Computed values

compound, space group, system, experiment, theory, remark, result
pristine Mo(110), -, "MoO2Cl2 adsorbed on a full inhibitor layer of methanesulfonic acid (bound by MeSO3H → CH3SO3* + ½ H2; 5.9 per nm²), less one molecule per cell,, in-plane cell area 1.54 nm²", -, transition-state theory on optB88-vdW//r²SCAN+rVV10, not checked against measurements; the reference layer relaxed to a lower form; with estimated vibrations, molecular desorption activation energy from the local Arrhenius slope at 400 °C 1.20 eV; decadic logarithm of the molecular desorption rate constant in s⁻¹ at 250 °C 6.6; decadic logarithm of the molecular desorption rate constant in s⁻¹ at 400 °C 9.2; decadic logarithm of the molecular desorption rate constant in s⁻¹ at 550 °C 10.8
HfCl3(OH2) + Cl⁺ + 2e⁻ channel in the electron ionization of gas-phase HfCl4(OH2), -, -, -, ωB97M-V//ωB97X-D3(BJ), not checked against measurements, thermochemical threshold at 0 K 18.12 eV
an extra Cd atom in hydrogenated amorphous silicon carbonitride (SiCN:H) with 39% H, -, "charge +1, mean over cells' lowest sites", -, DFT-r2SCAN, this method missed its lab check; the glass is a bond-switching model, first-neighbour distance of the Cd atom 2.34 Å
a single Ru adatom on Cu(100) with a quarter monolayer of O, -, -, -, RPBE, "the same calculation in r2SCAN+rVV10 missed its lab check on metal adatoms; a lower site may have been missed; the adatom is metastable, as it's lower once it enters or rearranges the surface; functionals disagree on its spin; the added element's arrangement is assumed", adsorption energy referenced to the isolated gas-phase atom (negative if bound) -3.552 eV
Heusler Ni2NbGa, Fm-3m, -, a = 5.956 Å (experimental value quoted from Waki et al.), DFT-r2SCAN, the lattice has imaginary phonons at 295 K in one or more functionals, a 5.934 Å
amorphous InZnO_x (In/Zn = 5/1), -, "In atom (bonded to 6 O at 2.12 to 2.28 Å), defect-free, melt-quenched sample 2", -, r²SCAN with semicore states, "such values missed their lab check, which had only other elements; a learned potential made the glass", ¹¹⁵In NMR quadrupolar coupling parameter C_Q 203 MHz
"yttrium-doped Hf0.5Zr0.5O2 in the polar Pca2_1 phase, Y on 6.25% of cation sites with compensating V_O on 1.56% of O sites", -, "one Hf15Zr15Y2O63 quasi-random supercell as a single-domain (111) film, equibiaxial strain of -3%, Voigt axes set with 1 on the long axis and 3 on the polarization vector counted from the fluorite structure", -, DFT (LDA), not checked against measurements, piezoelectric stress coefficient e33 -2.83 C/m2; piezoelectric stress coefficient e31 0.13 C/m2; piezoelectric stress coefficient e32 -2.06 C/m2; piezoelectric stress coefficient e15 0.17 C/m2; piezoelectric stress coefficient e24 1.01 C/m2
Ge–Ge bond oxidation in Ge(GeH3)2F-GeH3 (a germanium cluster model) by H2O2 in aqueous solution, -, "microsolvated by 3 additional H2O, c(etchant) = 1 mol/L, oxidation in multiple steps", -, ωB97M-V/C-PCM//B3LYP-D4, this method missed its lab check, "Gibbs free energy of association of the separated reactants into the reactant complex at 25 °C 48.6 kJ mol⁻¹; ΔGIM relative to the sum of the isolated reactants (adduct intermediate, T = 25 °C) 83.3 kJ mol⁻¹; free energy of the second transition state (formation of the Ge-O bond with cleavage of the Ge-Ge and O-O bonds) with respect to the isolated reactants at 25 °C 137.1 kJ mol⁻¹; Gibbs free energy change from the separated reactants to the product complex at 25 °C -327.5 kJ mol⁻¹"
vacuum-separated HfO2 (-111) slab containing 5 cation layers and constructed from the monoclinic structure (space group P21/c), -, "2 O per face in a 44 Å² surface unit cell, each replaced with 2 F", -, r²SCAN+rVV10, not checked against measurements, bond length averaged over cation layer 1 as counted from each of the two surfaces 2.110 Å; bond length averaged over cation layer 2 as counted from each of the two surfaces 2.127 Å; bond length averaged over cation layer 3 as counted from each of the two surfaces 2.126 Å
HfF4(100) with a single extra HfF4 formula unit, -, "ligand transfer F* + Hhfac → hfac* + HF, which hands hfac to the added Hf atom (originally bonded to 6 F), 1.52 nm² slab cell", -, rev-vdW-DF2//r²SCAN+rVV10, not checked against measurements, "pre-reaction adsorption energy, negative for a bound state -1.00 eV; energy of the adsorbed product state with respect to the separated reactants -0.37 eV; reaction energy from the separated reactants to the separated products, in the surface's lowest form found -0.56 eV"
α-Al2O3, "R-3c, #167", "cadmium incorporated on the aluminum sublattice, spin magnetic moments of 1 and 0 μB in charge states 0 and -1, respectively", -, DD-r²SCAN, such values missed their lab check, PL band width W(0 K) for electron capture by the 0 state 0.76 eV; luminescence band width at 0 K for capture of a hole by the defect with charge -1 0.55 eV
wurtzite GaN, P63mc, W on Ga's site, -, DD-RSH-CAM, -, "zero-phonon line for electron capture in charge state +3 1.84 eV; lattice reorganization energy λ (e⁻ capture, initial q = +3) 0.60 eV; ⟨ħω⟩ (e⁻ capture, initial q = +3) 93 meV; lower limit of the Huang-Rhys parameter for electron capture at q = +3 6.5; classical activation energy for non-radiative electron capture by a centre of charge +3 0.63 eV; PL peak position for radiative electron capture by the +3 charge state 1.24 eV"
a-SiO2 with 4.1 Si-CH3 groups/nm², -, "etch step (*O)2Si(CH3)2 + HF(g) → (*O)SiF(CH3)2 + *OH (HF breaking the Si-O back bond), site: Si, initial bonds: O 1.64 Å, O 1.65 Å, C 1.84 Å, C 1.85 Å, bond broken: 1.65 Å, cell area: 1.45 nm²", -, HSE06-D3(BJ)//r²SCAN+rVV10 with a ωB97M-V cluster correction, not checked against measurements; one patch of a glass that a learned potential made; one site of one small amorphous model, pre-reaction adsorption energy (negative = favorable) -0.39 eV
tetragonal CuAl2, "I4/mcm, #140", aluminum monovacancy, -, PBEsol + dilute-defect thermodynamics, not checked against measurements, effective E_f of the defect in stoichiometric material at low T 1.36 eV
H-passivated Si(100)-2×1 surface made up of H–Si–Si–H dimers, -, "gain peak (mostly the symmetric C-H stretch of CH2 bonded to C and N) in the infrared difference spectrum (after less before, reacting groups only, field normal to the surface, 20 cm-1 line width) of the step Si-H* + Hf(NEtMe)4 → Si-Hf(NEtMe)3* + HNEtMe, 1.2 nm² per periodic cell", -, r²SCAN+rVV10, the product may have lower forms, harmonic frequency 2892 cm-1
reaction Ru(CH3NC(CH2)NCH3)(Me-amd)* → Ru(Me-amd)* + CH3NC(CH2)NCH3* on Ru(10-11), -, "Me-amd: N,N'-dimethylacetamidinate", -, rev-vdW-DF2, this method puts whole depositions too far uphill, reaction energy with each species adsorbed separately 0.32 eV